Computed values

wurtzite gallium(III) nitride in P6_3mc
functional: HSE06+D4
theoretical band gap: 3.2 eV
observed: band gap 3.4 eV (bulk)

Sc2InN3 in P-3m1, (10-10) surface, 11.1 Å film
functional: HSE06
theoretical band gap: 0.8 eV

monoclinic copper germanium sulfide, (010) facet, film 11.3 angstroms in thickness
functional: LDA
theoretical band gap: 0.3 eV
observed: bulk Cu2GeS3 (Cc): band gap 1.65 eV (powder, 295 K, quantum-efficiency edge)

WSeTe in P-3m1, sheet, 3 ML
functional: LDA (VWN)
theoretical band gap: 0.7 eV

boron arsenide in P6_3/mmc, sheet, 1L
functional: HSE06
theoretical band gap: 1.2 eV
observed: bulk BAs (zincblende, F-43m): band gap 1.83 eV (single crystal, UV-Vis transmission)

Li2RhGa in F-43m, (110) facet, film 4.2 angstroms in thickness
functional: PBEsol
theoretical band gap: 0.0 eV

D019 Ti3Sn in P6_3/mmc
functional: PW91
theoretical band gap: 0.0 eV

Ga3As2Bi in I-4m2
functional: PBEsol+D3(BJ)
theoretical band gap: 0.0 eV